First-principles data

At the r2SCAN, for the best-conducting or the mean polarisation level, full-Heusler Pd2YSb shows a first plasmon energy Ep (best-conducting or mean polarisation) of 12.71 eV.

Experiment gives BiSCl (Pnma) a band gap of 1.9 eV (powder). According to HSE06, demicheleite-(Cl) (BiSCl) has a calculated smallest valence-to-conduction band separation at the same k-point of 2.65 eV.

According to anisotropic Eliashberg theory in r2SCAN, TlLi5B4 (space group Pmm2) has a r2SCAN superconducting critical temperature from the anisotropic Eliashberg equations of 33.5 K.

At the r2SCAN level, PbSiO3 (space group P2/c) shows a calculated band-gap energy of 3.51 eV.

According to r2SCAN, PtSrP (space group P63/mmc) has a total magnetic moment per atom of 0.00 μB/atom.

According to r2SCAN+rVV10, Zn2Li3NaCl8 (space group P21/m) (remark: without LO-TO splitting) has a top zone-centre optical mode of 349 1/cm.

At the PBEsol level, BiPbPdBa (space group Cmcm) shows an electron-phonon-coupling-weighted log-average phonon energy of 5.6 meV, a clean-limit London penetration depth of 76 nm, a clean-limit coherence length of 239 nm, a superconducting gap variation over the Fermi surface of 31 % and an electron–phonon coupling constant times mean square phonon energy of 40 meV².

According to r2SCAN, Mg2BaSe3 (space group Cmc21) (remark: without LO-TO splitting) has a top zone-centre optical mode of 299 1/cm.

At the r2SCAN level, Li4BN5 (space group R-3m) shows a formation energy from the elements of -0.55 eV per atom.

In the lab, WBa2O5 (Pnma) shows a band gap of 3.9 eV (powder, UV-vis diffuse reflectance). At the HSE06 level, WBa2O5 (space group P4mm) shows a calculated smallest valence-to-conduction band separation at the same k-point of 4.72 eV.

According to PBEsol, Be2Li2O3 (space group C2/m) has an average volume per atom of 8.0 Å³ per atom.

At the r2SCAN level, MgCuCl3 (space group R-3c) shows a D_calc of 3.18 g/cc, a decomposition energy ΔEd (compound minus competing phases) of 57 meV/atom and an E_coh per atom of 3.38 eV per atom.